When Sn2CaS4 (#40) is calculated with DFT-HSE06, the calculated widest band gap in the vicinity of the Fermi level is 2.262 eV and the calculated E_LUMO − E_HOMO is 2.262 eV.
We ran DFT-r2SCAN on ZnCe2BaS5 (#140) and found that its calculated widest band gap in the vicinity of the Fermi level is 1.063 eV and its calculated E_LUMO − E_HOMO is 0.000 eV.
Experiment gives undoped Cu3AsS4 (Pmn21) a band gap of 1.24 eV. When sulfur-site tellurium (site 2 of 3) in enargite Cu3AsS4 (1/16 substitution) is calculated with r²SCAN+rVV10, the calculated widest band gap in the vicinity of the Fermi level is 0.929 eV and the calculated E_LUMO − E_HOMO is 0.000 eV.
When aluminum-site cadmium in lutetium orthoaluminate (#74) (1/8 substitution) is calculated with DFT-r2SCAN, the calculated widest band gap in the vicinity of the Fermi level is 4.421 eV and the calculated E_LUMO − E_HOMO is 0.066 eV.
We ran DD-RSH-CAM on a neutral hydrogen interstitial in VAgF6 (#12) (cell size N_atoms = 32) (remark: doubtful) and found that its calculated widest band gap in the vicinity of the Fermi level is 3.262 eV.
We ran DFT-PBEsol on Cr2AgScO8 (#119) and found that its calculated widest band gap in the vicinity of the Fermi level is 0.634 eV and its calculated E_LUMO − E_HOMO is 0.634 eV.
When a sheet of VSe2H is calculated with DFT-HSE06, the calculated widest band gap in the vicinity of the Fermi level is 2.415 eV and the calculated E_LUMO − E_HOMO is 2.415 eV.
We ran DFT-HSE06 on arsenic-site silicon in Al2InAs2Sb (#119) (1/10 substitution) and found that its calculated widest band gap in the vicinity of the Fermi level is 1.327 eV and its calculated E_LUMO − E_HOMO is 0.000 eV.
We ran DFT-PBEsol on a neutral Hg-on-Se antisite (site 5 of 7) in Cd5Hg2Se7 (P1) (28-atom cell) and found that its calculated widest band gap in the vicinity of the Fermi level is 0.274 eV and its calculated E_LUMO − E_HOMO is 0.175 eV.
When a neutral Te vacancy (site 1 of 7) in Zn8SeTe7 (P3m1) (48-atom cell) is calculated with DFT-HSE06, the calculated widest band gap in the vicinity of the Fermi level is 1.595 eV and the calculated E_LUMO − E_HOMO is 1.595 eV.
We ran DFT-HSE06 on Ga5InAs4Sb2 (#156) and found that its calculated widest band gap in the vicinity of the Fermi level is 0.235 eV and its calculated E_LUMO − E_HOMO is 0.235 eV.
When ZnSrB2O5 (#5) is calculated with DD-r²SCANH, the calculated widest band gap in the vicinity of the Fermi level is 7.289 eV and the calculated E_LUMO − E_HOMO is 7.289 eV.
When NaO2Br (#14) is calculated with r²SCAN50, the calculated widest band gap in the vicinity of the Fermi level is 7.046 eV and the calculated E_LUMO − E_HOMO is 7.046 eV.
We ran DFT-HSE06 on tellurium-site sulfur (site 3 of 8) in Cd7MgTe8 (#8) (1/24 substitution) and found that its calculated widest band gap in the vicinity of the Fermi level is 1.559 eV and its calculated E_LUMO − E_HOMO is 1.559 eV.
When silicon-site antimony (site 1 of 2) in InCuSi2O6 (#146) (1/8 substitution) is calculated with DFT (LDA), the calculated widest band gap in the vicinity of the Fermi level is 0.302 eV and the calculated E_LUMO − E_HOMO is 0.000 eV.
When a neutral Sr-on-Mg antisite in SrCaMgPSb (Cc) (30-atom cell) is calculated with DFT-r2SCAN, the calculated widest band gap in the vicinity of the Fermi level is 1.268 eV and the calculated E_LUMO − E_HOMO is 1.268 eV.